r2SCAN meta-GGA gives K2Ba(O2)2 in C2/m a volume of 17.8 Å^3/atom. r2SCAN meta-GGA predicts that EuIrSi in I41md has a volume of 20.9 Å^3/atom. r2SCAN+rVV10 gives CaBePCl in P-3m1 a volume of 19.8 Å^3/atom. r2SCAN meta-GGA predicts that Ca2VO4 in I4/mmm has a volume of 11.8 Å^3/atom. r2SCAN+rVV10 gives K2HfCd3As4 in C222 a volume of 27.1 Å^3/atom. r2SCAN+U gives Ca2MnAlO5 in Pnma a volume of 12.0 Å^3/atom. In experiments on Ca2MnAlO5 (Ima2), the volume is 11.87 Å³/atom (diffraction). GGA-PBE predicts that EuMgZn in Pnma has a volume of 25.7 Å^3/atom. r2SCAN meta-GGA predicts that La2MoO6 in P-62m has a volume of 11.8 Å^3/atom. When La2MoO6 (I-42m) is measured, the volume is 14.85 Å³/atom (diffraction).